Computed values

Zr3S2Se2Te2 in #156; vdW-DF; volume per atom: 29.3 Å^3/atom
CoFeY2Ge4 in #5, C2 ordered phase; r2SCAN; volume per atom: 17.7 Å^3/atom
ordered GaTe0.375Se0.625 in #156, (0001) plane strained biaxially by +1.5%; PET-MAD-S 1.6+D3(BJ) (machine-learned potential); volume per atom: 27.1 Å^3/atom
Mg2Cu in P-3m1; PBEsol; volume per atom: 18.3 Å^3/atom [experiment: Mg2Cu (Fddd): volume 18.22 Å³/atom (diffraction)]
Nb2YKO6 in #121; LDA; volume per atom: 12.1 Å^3/atom
Cu2Y2Ge in #65; SevenNet-0 (machine-learned potential); volume per atom: 19.5 Å^3/atom
LiIBr2 in #166; PBEsol; volume per atom: 30.3 Å^3/atom
C8H10N2 in P21/c, at 2 GPa; rVV10; volume per atom: 7.8 Å^3/atom [experiment: C8H10N2 (P21/c) at ambient pressure: volume 9.35 Å³/atom (295 K, diffraction)]
ordered HfS1.5Se0.5 in #8; rVV10; volume per atom: 28.6 Å^3/atom
NaBrF2 in #166, (0001) plane strained biaxially by -1.2%; r2SCAN; volume per atom: 17.6 Å^3/atom
Cd2Ag3CuGe2S2Te6 in #1; r2SCAN; volume per atom: 28.7 Å^3/atom
BaZn2As2 in P-3m1; r2SCAN-L; volume per atom: 24.1 Å^3/atom [experiment: BaZn2As2 (Pnma): volume 23.19 Å³/atom (diffraction)]
Al5P2As3 in I-4m2, at 4 GPa; GFN1-xTB (tight binding); volume per atom: 20.5 Å^3/atom
Al4InNAs4 in #44; GFN1-xTB (tight binding); volume per atom: 20.0 Å^3/atom
GeSb4Se7 in #164, +1.5% axial strain in the [1-100] direction; rev-vdW-DF2; volume per atom: 26.4 Å^3/atom
CoSn2 (cobalt distannide) in #140, (100) plane strained biaxially by +1.6%; r2SCAN; volume per atom: 18.5 Å^3/atom [experiment: unstrained CoSn2 (I4/mcm): volume 18.42 Å³/atom (diffraction)]